Calculated properties

| compound | symmetry | case | experiment | functional | remark | calculated energy gap [eV] |
|---|---|---|---|---|---|---|
| CuAgCl<sub>2</sub> | R3m, No. 160 | at 1.5 GPa | - | revPBE | - | 0.45 |
| wurtzite BP | - | - | BP (F-43m): band gap = 2.0 eV (298 K) | DFT-HSE06 | - | 1.90 |
| ordered WS<sub>1.5</sub>Te<sub>0.5</sub> | Pmc2<sub>1</sub>, No. 26 | -3.6% uniaxial strain along [100] | - | GW (G0W0 from PBEsol) | - | 1.13 |
| Bi<sub>8</sub>Se<sub>9</sub> | R-3m, No. 166 | - | - | HSE06+D3(BJ) | - | 0.00 |
| GaInLa | P-6m2, No. 187 | -1.5% biaxial strain in the (10-10) plane | - | DFT-PBEsol | - | 0.00 |
| NaCl-type CaSe | - | -0.75% uniaxial strain along [110] | unstrained CaSe (NaCl type, Fm-3m): band gap = 3.85 eV (single crystal, 2 K, indirect, X conduction band to Γ valence band) | GW (G0W0 from PBE) | - | 3.69 |
| InPdLu | P-62m, No. 189 | - | - | DFT-PBEsol | - | 0.00 |
| ordered Hf<sub>0.5</sub>Zr<sub>0.5</sub>NiSn | R3m, No. 160 | +2% uniaxial strain along [0001] | - | GW (G0W0 from PBE) | - | 0.81 |
| ordered In<sub>0.5</sub>Ga<sub>0.5</sub>Se | P3m1, No. 156 | +0.75% biaxial strain in the (0001) plane | - | PBEsol+D3(BJ) | - | 0.29 |
| ordered Ge<sub>0.75</sub>Sn<sub>0.25</sub> | P3m1, No. 156 | - | - | PBE0 | doubtful: the step to a band edge, which was taken from another method's bands, may not hold here | 0.49 |
| SnZrSr<sub>2</sub>O<sub>6</sub> | I4/m, No. 87 | +2% biaxial strain in the (110) plane, other dimensions held | - | SCAN | - | 4.44 |
| InSb<sub>3</sub>Te<sub>6</sub> | - | 2D sheet | - | WC | - | 0.25 |
| Nb<sub>2</sub>ZrPb<sub>3</sub>O<sub>9</sub> | P4mm, No. 99 | +1.6% uniaxial strain along [001], other dimensions held | - | DFT-PBEsol | - | 0.00 |
| Sn<sub>2</sub>Cu<sub>2</sub>AuAg<sub>3</sub> | Pm, No. 6 | +1.5% biaxial strain in the (010) plane | - | DFT-PBEsol | - | 0.00 |
| PbSnS<sub>2</sub> | Imma, No. 74 | - | PbSnS2 (Pnma): optical gap = 1.05 eV | DFT-r2SCAN | - | 0.00 |
| ZnGaInO<sub>4</sub> | R3m, No. 160 | -2% biaxial strain in the (0001) plane | unstrained ZnGaInO4 (R-3m): band gap = 3.27 eV (powder, optical gap) | HSEsol | - | 2.90 |
| B2 ScCu | Pm-3m | - | band gap = 0 eV (CsCl type, a metal, no gap) | optB88-vdW | - | 0.00 |
| Si<sub>2</sub>CN<sub>4</sub> | Aea2, No. 41 | -2% biaxial strain in the (001) plane | - | DFT-PBEsol | - | 4.27 |
| SnVSe<sub>4</sub> | P-3m1, No. 164 | spins alternating (0001) planes | - | PBE+D3(BJ) | - | 0.00 |
| BiYO<sub>4</sub> | I4<sub>1</sub>/amd, No. 141 | - | - | DFT-r2SCAN | - | 1.22 |
| Ga<sub>2</sub>InAs<sub>3</sub> | P3m1, No. 156 | -0.8% biaxial strain in the (10-10) plane | - | DFT-PBEsol | - | 0.00 |
| Zn<sub>2</sub>Cd<sub>4</sub>SeS<sub>5</sub> | P3m1, No. 156 | - | - | DFT (LDA) | - | 0.76 |
| CsCl-type IrZr | - | - | - | DFT-r2SCAN | - | 0.00 |
| ScAsSe<sub>2</sub>Te<sub>2</sub> | P-6m2, No. 187 | on the lattice of ScPSe2Te2 | - | rev-vdW-DF2 | - | 0.00 |